DFT results

formula & symmetry & system & theory & remark & highest zone-center phonon [cm⁻¹] & experimental value \\
\hline
MgS (magnesium monosulfide) & R3m, rhombohedral & - & PBEsol & without LO-TO splitting & 411 & MgS (Fm-3m): highest zone-centre phonon = 240 cm⁻¹ (infrared spectroscopy) \\
BaCaO6Pd2 & Amm2, orthorhombic & - & r²SCAN & without LO-TO splitting & 636 & - \\
ordered YSb0.2As0.8 & Immm, orthorhombic & constrained to the Sc5SbAs4 lattice & SevenNet-0 (machine-learned potential) & without LO-TO splitting & 271 & - \\
Zr2Ni2Sn & Cmmm & +1.5% biaxial strain in the (010) plane & HISS & without LO-TO splitting & 248 & - \\
L12 NbRh3 & - & +3% (110) biaxial strain & PBEsol & without LO-TO splitting & 232 & - \\
Ga4S2SeTe & Cm, monoclinic & -1% (100) biaxial strain & r2SCAN+D3(BJ) & without LO-TO splitting & 349 & - \\
AlCu4GaS6 & Cm, monoclinic & +1.2% (001) biaxial strain & r²SCAN & without LO-TO splitting & 433 & - \\
AsBrCl2 & P1, triclinic & at 6 GPa & PET-OMat-S+D3(BJ) (machine-learned potential) & without LO-TO splitting & 337 & - \\
KMg4SbBi2 & P4/mmm & - & r²SCAN & without LO-TO splitting & 269 & - \\
Mg2S3TeZn2 & R3m, rhombohedral & +1.5% (0001) biaxial strain & PBEsol & without LO-TO splitting & 385 & - \\
O8SiSn6 & F-43m, cubic & at 10 GPa & HISS & without LO-TO splitting & 960 & - \\
Cd4MgTe5 & Imm2 & - & r²SCAN & without LO-TO splitting & 250 & - \\
Ga2SiSnSr3 & Imm2, orthorhombic & +1.5% shear, axes [001] and [100] & r²SCAN & without LO-TO splitting & 269 & - \\
Pb2AlNbO6 & Fm-3m & - & SevenNet-l3i5 (machine-learned potential) & without LO-TO splitting & 782 & - \\
AsGe4Li2Sb5 & Cm, monoclinic & - & r²SCAN & without LO-TO splitting & 442 & - \\
W2Mo2S7Se & P3m1 & -1.5% biaxial strain in the (0001) plane & HSE06+D3(BJ) & without LO-TO splitting & 508 & - \\